DFT (r2SCAN) predicts that Nb3PdAu (space group I4mm, tetragonal) has a room-temperature resistivity of 22.1 μΩ-cm.

r2SCAN+rVV10 gives CsW3Se9 (space group P1, triclinic) an average volume per atom of 26.8 Å³/atom.

r2SCAN+rVV10 predicts that B2SO6 (space group C2, monoclinic) has a density ρ of 2.59 g/cc, an E_hull (compound itself excluded from the hull) of 19 meV per atom and an E_coh per atom of 5.63 eV/atom.

DFT (r2SCAN) gives Na3BH4 (space group I-4m2, tetragonal) a net magnetic moment μ of 0.00 μB/atom.

DFT (r2SCAN) predicts that CaGa2 (space group P6_3/mmc, hexagonal) has a ΔH_f of -0.60 eV/atom. As measured, CaGa2 (P63/mmc) has a formation enthalpy of -116 kJ/mol (give or take 0.05, at 298 K, by liquid-gallium solution calorimetry).

r2SCAN+rVV10 predicts that HfO(C4O4) (space group P4/m, tetragonal) has a ΔH_f of -1.40 eV/atom.

isotropic Eliashberg theory in r2SCAN gives AuTl2 (space group I4/mcm, tetragonal) a superconducting T_c within the isotropic approximation to Eliashberg theory of 2.7 K. Measurements on it find a superconducting temperature of 4.2 K (CuAl2 type (C16), metastable, splat cooled).

r2SCAN+rVV10 predicts that ScGeS3 (space group R-3, rhombohedral) has a density ρ of 3.27 g/cc, an E_hull (compound itself excluded from the hull) of 48 meV per atom and an E_coh per atom of 4.74 eV/atom.